Calculated properties

With PET-MAD-S 1.6+D3(BJ) (machine-learned potential), we obtain for 2H-SnS2 (P-3m1) a volume of 22.9 Å³ per atom. With r2SCAN+D3(BJ), we obtain for rhombohedral ZnGa₂S₄ (R-3m) a volume of 20.0 Å³ per atom. With PBEsol, we obtain for hexagonal MgS (P6₃mc) ((0001) biaxial strain, ε = +2%) a volume of 23.1 Å³ per atom. In the lab, unstrained MgS (Fm-3m) shows a volume of 17.61 Å³/atom (diffraction). Calculations on FeNiB (Amm2) (+0.5% uniaxial strain along [001]) with PBE yield a volume of 8.9 Å³ per atom.